First-principles data

Task: estimate the HSE06 hybrid DFT result for a Bi dopant on a Mg site in orthorhombic MgGeN$_2$ (25% Bi).
Answer: calculated maximum bandgap in the neighbourhood of the Fermi energy 1.632 eV and calculated occupied-unoccupied gap 0.000 eV
In the lab, MgGeN2 (Pna21) shows a band gap of 4.28 eV (film, optical transmittance).

Task: estimate the r2SCAN meta-GGA result for an Y dopant on a Zr site in LiZrPdAl in F$\bar{4}$3m (1 in 8).
Answer: calculated maximum bandgap in the neighbourhood of the Fermi energy 0.836 eV and calculated occupied-unoccupied gap 0.000 eV

Task: estimate the DFT-LDA result for W$_4$SiSe$_7$ in C2/m (middle pair).
Answer: calculated maximum bandgap in the neighbourhood of the Fermi energy 0.444 eV and calculated occupied-unoccupied gap 0.000 eV

Task: estimate the HSE06 hybrid DFT result for Mg2SiO4 in P-3m1.
Answer: calculated maximum bandgap in the neighbourhood of the Fermi energy 6.701 eV and calculated occupied-unoccupied gap 6.701 eV
As measured, Mg2SiO4 (forsterite, Pnma) has a band gap of 8.8 eV.

Q: What does DD-RSH-CAM give for a Sb dopant on a vanadium site in tetragonal LaVO$_4$ (1 in 6)?
A: The calculated maximum bandgap in the neighbourhood of the Fermi energy is 6.226 eV and the calculated occupied-unoccupied gap is 6.226 eV.
Experiment gives undoped LaVO4 (monoclinic monazite, P21/c) a band gap of 3.5 eV (powder).

Q: What does r²SCANh give for GeFCl in P1?
A: The calculated maximum bandgap in the neighbourhood of the Fermi energy is 5.052 eV and the calculated occupied-unoccupied gap is 5.052 eV.

Q: What does RS-DDH give for an Ag dopant on a Cu site in chalcopyrite CuGaTe$_2$ (1 in 10)?
A: The calculated maximum bandgap in the neighbourhood of the Fermi energy is 1.048 eV and the calculated occupied-unoccupied gap is 1.048 eV.
In the lab, undoped CuGaTe2 (chalcopyrite, I-42d) shows a band gap of 1.18 eV.

Task: estimate the HSE06 hybrid DFT result for a Zr dopant on a W site in wolframite-type MgWO$_4$ (1 in 4).
Answer: calculated maximum bandgap in the neighbourhood of the Fermi energy 2.574 eV, calculated occupied-unoccupied gap 2.012 eV, net magnetic moment of the simulation cell (spin only) 2 Bohr magnetons and largest single-site spin moment (m$_{max}$) 0.704 Bohr magnetons
Experimentally, undoped MgWO4 (wolframite, monoclinic, P2/c) has a band gap of 4.06 eV.

Task: estimate the r2SCAN meta-GGA result for Al$_3$P$_2$As in P$\bar{4}$m2.
Answer: calculated maximum bandgap in the neighbourhood of the Fermi energy 1.772 eV and calculated occupied-unoccupied gap 1.772 eV

Q: What does HSE06+D3(BJ) give for a Te dopant on a Se site (site 3 of 4) in In$_3$GaSe$_4$ in R3m (1 in 16)?
A: The calculated maximum bandgap in the neighbourhood of the Fermi energy is 1.140 eV and the calculated occupied-unoccupied gap is 1.140 eV.

Q: What does HLE17 give for a P dopant on a S site (site 1 of 2) in Ag$_2$Al$_2$S$_3$Se in C2 (1 in 12)?
A: The calculated maximum bandgap in the neighbourhood of the Fermi energy is 1.762 eV and the calculated occupied-unoccupied gap is 0.706 eV.

Task: estimate the HSE06 hybrid DFT result for PdSe2O5 in C2/c.
Answer: calculated maximum bandgap in the neighbourhood of the Fermi energy 2.835 eV and calculated occupied-unoccupied gap 2.835 eV

Q: What does HSE06 hybrid DFT give for Pb substituting for Sn in ZnSnPSb in I212121 (1 in 8)?
A: The calculated maximum bandgap in the neighbourhood of the Fermi energy is 0.334 eV and the calculated occupied-unoccupied gap is 0.334 eV.

Task: estimate the HSE06 hybrid DFT result for an Al dopant on a Ga site (site 3 of 4) in Ga$_6$PAs$_5$ in Pmm2 (1 in 12).
Answer: calculated maximum bandgap in the neighbourhood of the Fermi energy 1.696 eV and calculated occupied-unoccupied gap 1.696 eV

Q: What does HSEsol give for the neutral O self-interstitial in CsRbHOCl in Cm (30-atom cell)?
A: The calculated maximum bandgap in the neighbourhood of the Fermi energy is 4.364 eV and the calculated occupied-unoccupied gap is 4.364 eV.

Task: estimate the PBE0 result for CaPd$_3$Ti$_4$O$_{12}$ in Im$\bar{3}$.
Answer: calculated maximum bandgap in the neighbourhood of the Fermi energy 2.877 eV and calculated occupied-unoccupied gap 2.877 eV